| Compound | Symmetry | Case | Functional | Cell volume per atom [Å3/atom] | experiment |
|---|---|---|---|---|---|
| MnP-type platinum monogermanide | - | +3% (001) biaxial strain | mBEEF | 16 | unstrained PtGe (Pnma): volume = 16.08 Å³/atom (diffraction) |
| LaPdSi | P-6m2 | +1.2% uniaxial strain along [1-100] | HSE06 hybrid DFT | 22 | - |